DFT results

scheelite-type BaMoO4 [I4_1/a, #88]
functional: HSE06, on the structure from r²SCAN
electronic contribution to the relative permittivity at the HSE06 level: 3.27

cristobalite-like BPO4
functional: HSE06, on the structure from r²SCAN0
electronic contribution to the relative permittivity at the HSE06 level: 2.47
experiment: electronic permittivity = 2.7 (tetragonal I-4, single crystal, in the basal plane, 300 K, FTIR reflectivity)

Gd2Ti2O7 [Fd-3m, #227]
functional: HSE06, on the structure from r²SCAN
electronic contribution to the relative permittivity at the HSE06 level: 4.99

ScGaO3 [C2/m, #12]
functional: HSE06, on the structure from r²SCAN
electronic contribution to the relative permittivity at the HSE06 level: 3.60

Bi2TeO6 [Cmce]
functional: HSE06, on the structure from r²SCANh
electronic contribution to the relative permittivity at the HSE06 level: 5.06

KBaBO3 [C2/m, #12]
functional: HSE06, on the structure from r²SCAN
electronic contribution to the relative permittivity at the HSE06 level: 2.86

ecandrewsite (ZnTiO3)
functional: HSE06, on the structure from r²SCANh
electronic contribution to the relative permittivity at the HSE06 level: 4.75

Al2V4O9 [P-3c1, #165]
functional: HSE06, on the structure from r²SCAN
electronic contribution to the relative permittivity at the HSE06 level: 4.89

AgPbSbS3 [P21/c]
functional: HSE06, on the structure from r²SCAN+rVV10
electronic contribution to the relative permittivity at the HSE06 level: 9.17

CaIn2O4 [Fd-3m, #227]
functional: HSE06, on the structure from r²SCAN
electronic contribution to the relative permittivity at the HSE06 level: 3.52

Cd3BeS4 [Pmn2_1, #31]
functional: HSE06, on the structure from r²SCAN
electronic contribution to the relative permittivity at the HSE06 level: 5.14

Be2Si2As3P [C2, #5]
functional: HSE06, on the structure from r²SCAN+rVV10
electronic contribution to the relative permittivity at the HSE06 level: 9.11